Computed values

formula  space group  case  theory  remark  result  measured
monoclinic C3 Mo2 Nb2 Ta2  C2/m, #12  biaxially strained by +3% in the (001) plane, cell otherwise fixed  GGA-PBEsol  -  ⟨dNN⟩ 2.154 Å; shortest Mo nearest-neighbour distance 2.144 Å; longest Mo–neighbour distance in the first coordination sphere 2.164 Å  -
hexagonal Mn1 S1  P6₃/mmc, #194  6 GPa  GGA-PBE  -  volumetric strain -12.53 %  -
rhombohedral Mg1 O2 Zn1  R3m, #160  biaxially strained by +2.4% in the (0001) plane, cell otherwise fixed  PBE0  -  calculated min. direct gap 3.933 eV  Mg1 O2 Zn1 (alloy, P63mc): band gap = 4.5 eV (film)
trigonal Al2 Ga1 In1 S6  P-3m1, #164  -  GGA-PBEsol  -  crystallographic density Dx 3.648 g cm⁻³; ⟨dNN⟩ 2.396 Å; a-axis lattice constant 3.879 Å; lattice parameter c 15.05 Å; mean first-shell distance ⟨R⟩ for the S site 2.412 Å  -
monoclinic Mo1 Nb1 Pt4 Si6  Pm, #6  uniaxial [010] strain of -1%  GGA-PBEsol  -  longest Si–neighbour distance in the first coordination sphere 2.717 Å; average Poisson strain 0.338 %  -
orthorhombic Ge1 Sc1  Cmcm, #63  -  GGA-PBE  -  a-axis lattice constant 4.022 Å; lattice parameter b 10.13 Å; lattice parameter c 3.787 Å; crystallographic density Dx 5.062 g cm⁻³; ⟨dNN⟩ 2.702 Å  a = 4.007, b = 10.06, c = 3.762 Å (powder, diffraction, on the paper's own axes)
orthorhombic Ge1 O4 Si1  Pmmm, #47  -  GGA-PBE  -  calculated energy gap 2.62 eV  -
monoclinic Ge6 Si5 Sn1  C2, #5  -2% equibiaxial strain in (010)  GGA-PBE  -  effective mass of electrons 0.27 m_e  -
rhombohedral Ge4 Se3 Te1  R3m, #160  uniaxial [0001] strain of +3.6%  GGA-PBEsol  doubtful: the gap is so narrow that the bands may be crossed or inverted  calculated min. direct gap 0.113 eV  -
Ba2RuNbO6  Fm-3m  -  GGA-PBE  -  volume per atom 13.5 Å3/atom  -
rhombohedral Bi1 Na1 O6 Ti2  R3, #146  uniaxial [0001] strain of +0.8%  PET-MAD-S 1.6 (machine-learned potential)  -  volume per atom 11.8 Å3/atom  -
hexagonal Co1 Si1 Ti1  P-62m, #189  -  GGA-PBEsol  -  a-axis lattice constant 5.956 Å; lattice parameter c 3.683 Å; crystallographic density Dx 5.939 g cm⁻³; ⟨dNN⟩ 2.390 Å  -
rutile GeO₂  -  biaxially strained by +2% in the (100) plane, cell otherwise fixed  HSE  -  calculated energy gap 3.03 eV  unstrained GeO2 (rutile, P42/mnm): optical gap = 5.35 eV (direct-allowed transition)
hexagonal Cd1 Se2 Zn1  P6₃mc, #186  biaxially strained by +3% in the (0001) plane, cell otherwise fixed  GGA-PBEsol  -  effective mass of electrons 0.06 m_e  -
trigonal Hf4 Se10 Zr1  P-3m1, #164  -1.6% equibiaxial strain in (0001)  r2SCAN+D3(BJ)  -  a-axis lattice constant 3.692 Å; lattice parameter c 31.18 Å; crystallographic density Dx 7.196 g cm⁻³; ⟨dNN⟩ 2.655 Å; shortest Se nearest-neighbour distance 2.651 Å; longest Se–neighbour distance in the first coordination sphere 2.670 Å  -
Ti4Co7Ge6  Im-3m  +2.25% shear strain between [110] and [001]  GGA-PBEsol  -  total energy per atom referenced to zero strain 2.433 meV/atom; τ 2.719 GPa  -